Formula & Symmetry & System & Theory & Remark & Result & observed \\
\hline
C8H8N18O8 & P-1 & +2% biaxial strain in the (001) plane & HSE06+D3 & - & calculated minimum direct band gap 2.950 eV; directional harmonic mean hole mass ⟨1/m$_{h}$*⟩⁻¹ 5.463 m0; energy relative to the unstrained structure 0.330 meV per atom; mean in-plane stress σ$_{∥}$ (positive = tensile) 0.621 GPa & - \\
Pb$_{2}$Sc$_{2}$O$_{5}$ & P4/mmm & - & r²SCAN+rVV10 & - & calculated minimum direct band gap 1.088 eV & - \\
SiO$_{2}$ & P2$_{1}$/c & - & DFT-HSE06 & - & calculated minimum direct band gap 7.578 eV & SiO2 (P42/mnm): optical gap = 8.75 eV (single crystal, 290 K, optical absorption threshold) \\
Au2HgSiS3Se & Cm & on the lattice of Ag2HgSiS3Se & GW (G₀W₀@PBE) & - & calculated minimum direct band gap 0.953 eV & - \\
Ca5Se4Te & I4/m & - & TASK & - & calculated minimum direct band gap 3.713 eV & - \\
C6I2N4S2 & P21/c & at 6 GPa & HLE17 & - & calculated minimum direct band gap 0.657 eV & - \\
cubic CaSiO$_{3}$ perovskite & - & - & r²SCAN+D3(BJ)-ATM & - & calculated minimum direct band gap 6.076 eV & - \\
Cs$_{2}$ScAlC$_{4}$O$_{12}$ & P$\bar{1}$ & - & GW (G₀W₀@HSE06) & - & calculated minimum direct band gap 7.659 eV & - \\
GaAl$_{2}$Sb$_{3}$ & P3m1 & - & r²SCAN0 & - & calculated minimum direct band gap 1.923 eV & - \\
HfTi$_{3}$O$_{8}$ & Cm & under biaxial strain of +2% in the (001) plane, other dimensions fixed & DFT-r2SCAN & - & calculated minimum direct band gap 2.920 eV & - \\
SnC$_{9}$Si$_{2}$ & P$\bar{4}$m2 & - & DFT-HSE06 & doubtful & calculated minimum direct band gap 0.945 eV & - \\
RbCuGe$_{2}$ & P4$_{2}$/mmc & - & LC-ωPBE & - & calculated minimum direct band gap 5.013 eV & - \\
C4H6N2O2Ge & Pmmn & - & HSE06+D3 & - & calculated minimum direct band gap 6.647 eV & - \\
Sc$_{4}$AlN$_{5}$ & I4/m & - & DFT-HSE06 & - & calculated minimum direct band gap 2.264 eV & - \\
CuScSe$_{2}$ & P3m1 & - & DFT-r2SCAN & - & calculated minimum direct band gap 1.436 eV & - \\
C$_{4}$H$_{6}$O$_{2}$Te$_{2}$ & P$\bar{1}$ & - & HSE06+D3 & - & calculated minimum direct band gap 2.023 eV; directional harmonic mean hole mass ⟨1/m$_{h}$*⟩⁻¹ 1.518 m0 & - \\